Simulation summary

| Crystal | Space group | Case | Theory | Remark | Result | experiment |
|---|---|---|---|---|---|---|
| MoCr | Fd-3m | (311) surface plane, 7.2 Å slab | r2SCAN meta-GGA | - | surface energy per unit area 3.5 J/m^2 | - |
| TaRuFeAl | F-43m | (110) surface plane, 17.0 Å slab | DFT-LDA | - | theoretical band-gap energy 0.0 eV | - |
| In4GaP5 | I-4m2 | (100) surface, 8.2 Å film | HSE06 hybrid DFT | - | surface energy per unit area 0.7 J/m^2 | - |
| TiMoMn4 | F-43m | neutral Mn-on-Ti antisite (Mn_Ti), supercell of 24 atoms | DFT-LDA | doubtful | electronic DOS in a window of about ±0.4 eV centered on the Fermi energy 1.384 states/eV per atom; spin polarization near E_F 7.72 %; total spin moment per cell 1.053 μB; maximum local spin moment 3.074 μB | - |
| SrAl2Ge2O8 | P-3 | N-for-O substitution (N_O) (2-fold site), 1 in every 24 substituted | r²SCAN+D3(BJ) | - | total spin moment per cell 1 μB; maximum local spin moment 0.658 μB | - |
| Mg3Ni2O6 | I4/mmm | - | DFT (PBEsol) | - | cell volume per atom 10 Å3/atom | - |
| WTiSn2S8 | C2/m | neutral S-on-Sn antisite (S_Sn), supercell of 24 atoms | r2SCAN meta-GGA | doubtful: the cell's symmetry or starting geometry may have kept it from a lower structure | average displacement of first-nearest-neighbor atoms away from the defect site -0.156 Å; maximum host-atom displacement 0.204 Å | - |
| CaSn3Se4 | Cmmm | neutral Sn-on-Se antisite (Sn_Se) (next to 1 Ca and 5 Sn), 32-atom supercell, referenced to the pure elements | HSE06 hybrid DFT | doubtful: it includes the strain energy of another functional's geometry | formation enthalpy 2.7 eV | - |
| TaMoSe4 | - | neutral Mo-on-Ta antisite (Mo_Ta) in a sheet, supercell of 36 atoms | DFT (PBEsol) | - | electronic DOS in a window of about ±0.4 eV centered on the Fermi energy 0.491 states/eV per atom | - |
| TaMn4Ga | F-43m | - | r2SCAN meta-GGA | - | lattice parameter a 6.712 Å | - |
| orthorhombic cesium lead bromide | Pnma | - | r2SCAN meta-GGA | - | directional harmonic mean hole mass ⟨1/m_h*⟩⁻¹ 1.573 mₑ | hole mass 0.24 m_e (single crystal, angle-resolved photoelectron spectroscopy) |
| cesium tetrachloroaluminate | Pnma | (100) surface plane, 5.8 Å slab | DFT-LDA | - | theoretical band-gap energy 5.2 eV | - |
| zinc-blende MgSe | F-43m | Ni substituting for Mg, 1 in 27 | PBEsol+SOC | - | theoretical largest gap near E_F 1.321 eV; theoretical electronic gap between occupied and empty levels 0.000 eV | undoped MgSe (zincblende, F-43m): band gap 4.0 eV |
| Cu3AsSe4 | P-43m | Sb-for-Se substitution (Sb_Se), 1 in every 16 substituted | r²SCAN+D3(BJ)-ATM | - | electronic DOS in a window of about ±0.4 eV centered on the Fermi energy 0.451 states/eV per atom | - |
| TaNi3 | Pm-3n | neutral Ni monovacancy (V_Ni), supercell of 32 atoms | DFT (PBEsol) | - | electronic DOS in a window of about ±0.4 eV centered on the Fermi energy 0.852 states/eV per atom | - |
| Ga2Al2P3Sb | Amm2 | neutral P monovacancy (V_P) (site 2 of 2), supercell of 32 atoms | r²SCANh | doubtful | total spin moment per cell 0.250 μB; maximum local spin moment 0.035 μB | - |
| ZnIn7 | Fm-3m | - | r²SCAN+rVV10 | doubtful | electronic DOS in a window of about ±0.4 eV centered on the Fermi energy 0.498 states/eV per atom | - |
| InPd2SnBi | C2/m | - | optB88-vdW | - | cell volume per atom 24 Å3/atom | - |
| ZrGa2Al | I-4m2 | (100) surface, 3.9 Å film | MS-B86bl | - | WF 4.1 eV | - |
| Mn5NiCo4 | P4/mmm | - | DFT (PBEsol) | - | theoretical band-gap energy 0.0 eV | - |
| Rb2TeBr2Cl2I2 | C2/m | - | HSE06 hybrid DFT | - | cell volume per atom 39 Å3/atom | - |
| WSnS3Se | Imm2 | (110) surface, 15.3 Å film | HSE12s | doubtful: it includes the strain energy of another functional's geometry | surface energy per unit area 0.2 J/m^2 | - |
| BaSrSi | Pnma | (100) surface, 16.8 Å film | BLYP | - | surface energy per unit area 0.3 J/m^2 | - |
| Sr2Ca2Au | C2/m | Y substituting for Sr, 1 in 12 | r2SCAN meta-GGA | doubtful: the cells may differ in a second way, such as a distortion that only some of them made, so their differences needn't come from the stated change | electronic DOS in a window of about ±0.4 eV centered on the Fermi energy 1.005 states/eV per atom | - |
| Co3ZnC | R-3m | Ga-for-Zn substitution (Ga_Zn), 1 in every 7 substituted | BEEF-vdW | doubtful: it includes the strain energy of another functional's geometry | energy of substitution -0.4 eV | - |
| Pt2PdGe | Fmmm | neutral Ge-on-Pd antisite (Ge_Pd), 32-atom supercell, referenced to the pure elements | optB88-vdW | doubtful: it includes the strain energy of another functional's geometry | formation enthalpy 1.8 eV | - |
| V3Al2C | P4132 | N-for-C substitution (N_C), 1 in every 4 substituted | DFT (PBEsol) | - | electronic DOS in a window of about ±0.4 eV centered on the Fermi energy 0.545 states/eV per atom | - |
| Nb2WTiO8 | Cmmm | (100) surface plane, 10.2 Å slab | DFT (PBEsol) | - | surface energy per unit area 1.0 J/m^2 | - |
| Cd4Al6O12Te | I-43m | neutral Al-on-Cd antisite (Al_Cd), supercell of 46 atoms | HSE06 hybrid DFT | - | theoretical largest gap near E_F 3.358 eV; theoretical electronic gap between occupied and empty levels 0.000 eV | - |
| Cs3Cl2Br | P-3m1 | - | DFT (PBEsol) | - | theoretical E_g^dir 4.572 eV | - |
| AgMnTiS4 | Imma | neutral Ti-on-Mn antisite (Ti_Mn), supercell of 28 atoms | DFT (PBEsol) | - | electronic DOS in a window of about ±0.4 eV centered on the Fermi energy 0.507 states/eV per atom; spin polarization near E_F 9.25 %; total spin moment per cell 4.598 μB; maximum local spin moment 3.332 μB | - |
| Sc5Sb4Se | Immm | (100) surface plane, 8.1 Å slab | r2SCAN meta-GGA | - | electronic DOS in a window of about ±0.2 eV centered on the Fermi energy 0.481 states/eV per atom | - |